First-principles data

## Na5HCl4 (I4/mmm)
TPSS results
computed energy gap: 4.04 eV

## Ag2HgSiSe4 (100) (No. 121), t_film = 8.8 Å
r²SCAN results
computed energy gap: 0.43 eV

## Ti3Pt2NiSi3 (100) (No. 44), t_film = 8.1 Å
r²SCAN results
computed energy gap: 0.00 eV

## NbS2 (No. 8)
HSE06+D3(BJ) results
computed energy gap: 0.00 eV
measured: NbS2 (P63/mmc): band gap 0 eV (a metal, no gap)

## BaAg5Ga2 (Immm), (010) surface, 11.3 Å film
HSE results
computed energy gap: 0.00 eV

## Bi2Sb2S2Te3Se (No. 8)
HSE06@PBE results
computed energy gap: 0.86 eV

## TiIr2 (100) (No. 65), t_film = 7.7 Å
TM results
computed energy gap: 0.00 eV

## Ba4Zn2As2BiSb (No. 6)
HSE results
computed energy gap: 0.88 eV

## CaRhZn (010) (No. 62), t_film = 8.7 Å
HSE results
computed energy gap: 0.00 eV

## Sc2Ga3AlN6 (010) (No. 65), t_film = 19.2 Å
sX-LDA results
computed energy gap: 1.16 eV

## Sc5SiSeS3 (No. 8)
HSE12s results
computed energy gap: 0.00 eV

## SrIrBN (100) (No. 129), t_film = 5.6 Å
r2SCAN+SOC results
computed energy gap: 0.00 eV

## Au2Ag3 (001) (No. 71), t_film = 7.2 Å
LDA results
computed energy gap: 0.00 eV

## PbBi2O6 (No. 162)
SCAN results
computed energy gap: 0.64 eV
measured: optical gap 1.92 eV (PbSb2O6 type, diffuse reflectance)

## MgZrIrAl (110) (No. 216), t_film = 6.8 Å
HSE results
computed energy gap: 0.00 eV

## Na2ZnSiSe4 (No. 82)
vdW-DF3-opt1 results
computed energy gap: 2.12 eV

## KPtF6, (11-20)-oriented slab, ≈7 Å thick, F → H substitution at the outermost F sites
HSE results
computed energy gap: 0.00 eV

## FeCu8 (100) (No. 139), t_film = 7.6 Å
EV93 results
remark: not the ground state
computed energy gap: 0.00 eV

## MgZn2S3 (100) (No. 119), t_film = 3.8 Å
HSE06@PBE results
computed energy gap: 4.11 eV

## SiC3N4 (No. 6)
DD-PBE0 results
computed energy gap: 2.77 eV

## Zr2Pt2AlBi (110) (No. 122), t_film = 6.7 Å
HISS+SOC results
computed energy gap: 0.00 eV

## BaTeO4 (001) (No. 14), t_film = 13.5 Å
PBEsol+D3(BJ) results
computed energy gap: 2.38 eV

## perovskite InCrO3 (100), t_film = 8.0 Å
PBEsol+DMFT results
remark: not the ground state
computed energy gap: 1.51 eV

## MoWRu6Ge8 (R3)
HSE results
computed energy gap: 0.00 eV